[LDA] GaB₃N₄ [#215] (remark: doubtful: it includes the strain energy of another functional's geometry): GaN–BN mixing energy (F-43m endmembers as reference) = 330.4 meV atom⁻¹
[r2SCAN] ordered SrScIn₀.₂₅Ga₀.₇₅ [#107]: maximum phonon frequency at Γ (simulation cell) = 246.1 cm^-1, SrScIn–SrScGa mixing energy (P4/nmm endmembers as reference) = 5.518 meV atom⁻¹, electronic density of states near the Fermi level (within about 0.4 eV) = 0.527 states/eV per atom
[HSE06] IrGe2 [I4/mcm]: electronic density of states near the Fermi level (within about 0.2 eV) = 0.295 states/eV per atom, ΔE relative to Fm-3m = 58.97 meV atom⁻¹
[LDA] ordered VCoSi₀.₅Ge₀.₅ [#115]: VCoGe–VCoSi mixing energy (F-43m endmembers as reference) = 0.270 meV atom⁻¹
[PET-OMat-S (machine-learned potential)] Mg₂Cu₃Ge [#166]: stiffness matrix element C44 = 44.67 GPa, VRH Poisson's ratio = 0.271, speed of sound (longitudinal, polycrystalline) = 5.107 km/s, v_t (polycrystal) = 2.864 km/s, Debye temperature from elastic constants = 384.7 K
[r2SCAN] V5Ge [Cmmm] (remark: without LO-TO splitting): highest optical phonon frequency at Γ = 330 cm^-1
[GAM] Be2CdZnS4 [P3m1]: low-frequency dielectric constant = 9.4
[r²SCAN+D4] ZnGa₂Se₂S₂ [#5]: conduction-band effective mass = 0.19 m0
[HSE06] GeC (germanium carbide) [#136]: computed E_g (direct) = 3.220 eV
[r²SCAN+D3(BJ)] BCl₃ (trichloroborane) [#176]: lowest q = 0 optical phonon frequency ν_opt (minus sign if imaginary) = 42.11 cm^-1
[evGW@r²SCAN] SrTe [F-43m]: computed band gap = 4.87 eV [measured: SrTe (Fm-3m): smallest direct gap = 3.6 eV (optical spectroscopy)]
[PBEsol] Hf₂Cr₃Mn [#166], +3.6% [11-20] uniaxial strain, lateral dimensions fixed (remark: without LO-TO splitting): highest optical phonon frequency at Γ = 334 cm^-1